DFT results

According to MACE-MPA-0 (machine-learned potential), Y2TiPd6 (space group P6/mmm) has an elastic stiffness constant C11 of 158.8 GPa, an elastic stiffness constant C12 of 161.8 GPa, an elastic stiffness constant C13 of 58.32 GPa, an elastic stiffness constant C33 of 110.8 GPa and an elastic stiffness constant C44 of -3.10 GPa.
According to r2SCAN+rVV10, PbSiOSe2 (space group P212121) has a calculated direct gap Eg,dir of 1.981 eV.
At the r²SCAN level, Ba3ZnP2O (space group P4/mmm) shows a calculated bandgap energy of 0.80 eV.
At the HSE level, CuNi3S4 (space group P-43m) shows a density of electronic states g(E) within roughly 0.2 eV on either side of the Fermi level of 0.405 states/eV per atom.
At the N12-SX level, Ga4NPAs2 (space group P-4m2) shows an onset energy of strong light absorption (abs. coeff. 10/μm) of 2.188 eV, a reflectivity R(λ = 589 nm) of 31.20 %, a refractive index n (λ = 589 nm) of 3.484, an absorption index k at 589 nm of 0.388, a refractive index n (λ = 193 nm) of 2.121 and an absorption index k at 193 nm of 2.893.
At the SevenNet-0 (machine-learned potential) level, D022 niobium trialuminide (+1.5% [100]/[001] shear strain) shows an E(ε) − E(0) of 0.279 meV atom⁻¹ and a shear stress of 0.372 GPa.
At the HSE level, Au4MnSe4 (space group I-42m) shows a volume per atom of 24.0 Å³ per atom.
According to GGA-PBEsol, MoNbRu4Co2 (space group Pmm2) has a volume per atom of 13.2 Å³ per atom.
According to GGA-PBEsol, scheelite cerium(III) vanadate has a volume per atom of 12.4 Å³ per atom. Experimentally, CeVO4 (I41/amd) has a volume of 14.73 Å³/atom (diffraction).
According to r2SCAN+D3(BJ), C7H3IN4 (space group P21) (P = 3 GPa) (remark: without LO-TO splitting) has a highest optical phonon frequency at Γ of 3243 cm-1.
According to GGA-PBEsol, Ti4Au3 (space group I4/mmm) has a ΔEf of -0.41 eV/atom.
At the PET-MAD-S 1.6 (machine-learned potential) level, BaCu2InSe3S (space group Cm) shows a volume per atom of 24.7 Å³ per atom.
At the GGA-PBEsol level, FeNi5As (space group P4/mmm) (P = 2.5 GPa) shows a volume strain εV of -1.243 %.
According to GGA-PBEsol, ZrGeO4 (space group P4/nbm) (+1% biaxial strain in the (001) plane) has an E(ε) − E(0) of 2.749 meV atom⁻¹ and a mean in-plane stress (negative in compression) of 4.231 GPa.
At the GGA-PBEsol level, high-pressure clinoenstatite (MgSiO3) (space group C2/c) shows a median optical transition energy of 12.20 eV.
According to GGA-PBEsol, IrAlO4 (space group I41md) (uniaxial [110] strain of -1%) has a volume per atom of 9.8 Å³ per atom.
At the PET-OMat-S (machine-learned potential) level, MnAg2 (space group C2/m) (under biaxial strain of +0.5% in the (010) plane) shows a volume per atom of 17.1 Å³ per atom.
According to TASK, MnCo2Al (space group Fm-3m) has a density of electronic states g(E) within roughly 0.2 eV on either side of the Fermi level of 0.681 states/eV per atom, a mean Fermi velocity ⟨vF⟩ of 3.260 10⁵ m/s, a near-EF spin polarization of -37.24 % and a max. atomic spin moment ms of 3.273 Bohr magnetons.
At the r²SCAN level, Cu2ZnTiSe4 (space group I-42m) shows a calculated density of 5.252 g/cm^3, a mean distance to the closest neighbouring atom of 2.418 angstrom, a unit cell dimension a of 5.631 angstrom, a cell length c of 11.10 angstrom and an average distance from the Ti site to its 4 nearest neighbors of 2.422 angstrom.
At the PET-OMAD-S (machine-learned potential) level, Nb4Zn3 (space group P6/mmm) shows a volume per atom of 15.7 Å³ per atom.
At the r2SCAN+D3(BJ) level, C3H7PO2 (space group P-1) shows a calculated direct gap Eg,dir of 4.608 eV.
At the DFT-LDA level, LaIBr (space group P21/m) shows a density of electronic states g(E) within roughly 0.2 eV on either side of the Fermi level of 0.775 states/eV per atom.
According to GGA-PBEsol, CrAu3 (space group Pm-3m) (+1% biaxial strain in the (001) plane) has a density of electronic states g(E) within roughly 0.2 eV on either side of the Fermi level of 0.475 states/eV per atom, a mean Fermi velocity ⟨vF⟩ of 4.926 10⁵ m/s, a near-EF spin polarization of 3.35 %, a max. atomic spin moment ms of 3.686 Bohr magnetons, an orbital contribution to the magnetic moment of the most magnetic element of -0.034 Bohr magnetons and an E(ε) − E(0) of 1.026 meV atom⁻¹.
At the r²SCAN level, Lu5BiSe4 (space group Immm) shows a calculated bandgap energy of 0.00 eV.